DFT (PBE) gives rock-salt lead sulphide (remark: without LO-TO splitting) a maximum zone-center phonon frequency (no LO-TO splitting) of 54 1/cm. When it is measured, the highest zone-centre phonon is 65.04 cm⁻¹ (300 K, zone-centre TO phonon). r2SCAN meta-GGA predicts that lanthanum oxyselenide (La₂O₂Se) in P3̄m1, #164 (+1% equibiaxial strain in (101̄0), other strain components zero) has a calculated electronic band gap of 2.68 eV. MACE-MPA-0 (machine-learned potential) predicts that GaAl₆As₆Bi in R3m, #160 has an arithmetic mean of the Voigt and Reuss shear moduli of 29.47 GPa, a Young's modulus (Voigt–Reuss–Hill average) of 77.66 GPa, a stiffness matrix element C11 of 118.2 GPa, a stiffness matrix element C12 of 51.72 GPa, a stiffness matrix element C13 of 43.53 GPa and a stiffness matrix element C33 of 125.1 GPa. r2SCAN+D3(BJ) predicts that LiC in Fm3̄m, #225 has a V/N of 9.4 Å³ per atom. In experiments on LiC (Immm), the volume is 11.99 Å³/atom (diffraction). r2SCAN+rVV10 gives SnGeC₁₄ in P4̄m2, #115 (pressure: 4 GPa) a calculated electronic band gap of 1.78 eV. DFT (PBE) predicts that rhombohedral elemental antimony (+2% (0001) biaxial strain) has an E(ε) − E(0) of 6.925 meV atom⁻¹ and an average in-plane normal stress (+ tensile, − compressive) of 1.755 GPa. RPBE gives FeNi in Pm3̄m, #221 a magnetic moment of 1.79 μB per atom. In experiments on Fe0.5Ni0.5 (alloy, Fm-3m), the saturation moment per atom is 1.56 μB (single crystal, 300 K, disordered, volume magnetization). DFT (PBE) gives RbCs₃F₄ in Cmmm, #65 (+0.75% [100] uniaxial strain) a calculated electronic band gap of 5.23 eV.